Simulation summary

r2SCAN gives ZrFe2Si2 (Pbcm) a D_calc of 6.39 g/cm3, an energy relative to the most stable decomposition products of 18 meV/atom, an E_coh of 5.42 eV/atom and a DOS at EF of 0.44 per eV per atom.

HSE06 predicts that RbFe2S3 (No. 63) has a computed bandgap energy of 2.43 eV.

r2SCAN+rVV10 gives Na3Ni11Co3O28 (P1) a ΔEf of -1.16 eV/atom.

r2SCANh predicts that ZnCN2 (No. 122) has a computed bandgap energy of 4.23 eV.

PBE gives NaB2F7 (No. 18) a V/N of 15.8 Å^3/atom.

r2SCAN+U predicts that Rb2CrCl2F4 (I4/mmm) has a D_calc of 3.31 g/cm3 and an energy relative to the most stable decomposition products of 56 meV/atom.

r2SCAN gives LiLuGeO4 (Imma) a ΔEf of -2.62 eV/atom.

PBE predicts that TbBi2O4Br (No. 123) (remark: 4f levels left out) has a computed direct band gap of 1.74 eV.

r2SCAN predicts that SrP2N4 (No. 182) has a V/N of 12.4 Å^3/atom.

r2SCAN predicts that Mg3MnS4 (Cmmm) has a total magnetic moment per atom of 0.00 Bohr magnetons per atom.

r2SCAN predicts that NiSnO3 (No. 148) has a largest atom-resolved magnetic moment of 1.66 μ_B, a saturation magnetization of 0.00 T and a magnetic energy difference ΔE = E_other − EFM (lowest-energy other order) of -4 meV per magnetic atom.

HSE06 predicts that Cs5IBr4 (No. 12) has a computed bandgap energy of 5.41 eV.

HSEsol gives KAg4I5 (P3m1) a ΔEf of -0.58 eV/atom.

r2SCAN gives SrMnSbAs (No. 44) a total magnetic moment per atom of 0.00 Bohr magnetons per atom.

r2SCAN+U predicts that RbMnF4 (No. 14) has a V/N of 15.5 Å^3/atom.

HSE06 gives SiP (R-3m) a computed bandgap energy of 1.10 eV. Experimentally, SiP (Cmc21) has a band gap of 1.71 eV.